Formula  Symmetry  Method  Atomic volume [Å³ per atom]  experimental value
Ga2InSc3N6  C2, no. 5  DFT (r2SCAN)  11  -
β-quartz GeO2  P6222, no. 180  AM05  16  GeO2 (P42/mnm): volume 9.23 Å³/atom (diffraction)